DFT results

Formula	Space group	Method	Remark	Top optical phonon [cm-1]	observed
Al18Mg3Mo2	Fd-3m	DFT-r2SCAN	without LO-TO splitting	423	-
EuLiO2	Pnma	DFT-r2SCAN	without LO-TO splitting	617	-
AgCr4Se8Sn	F-43m	DFT-r2SCAN	without LO-TO splitting	275	-
La2BiO5	P21/c	DFT-r2SCAN	has imaginary modes; without LO-TO splitting	596	-
O3Y2	R-3c	DFT-r2SCAN	without LO-TO splitting	585	O3Y2 (Ia-3): highest zone-centre phonon = 592 cm⁻¹ (powder, Raman)
MnSc2O4	Fd-3m	r2SCAN+U	without LO-TO splitting	629	-
P4RuSi4	P1	DFT-r2SCAN	without LO-TO splitting	524	-
P4Zn	P4_12_12	DFT-r2SCAN	has imaginary modes; without LO-TO splitting	478	-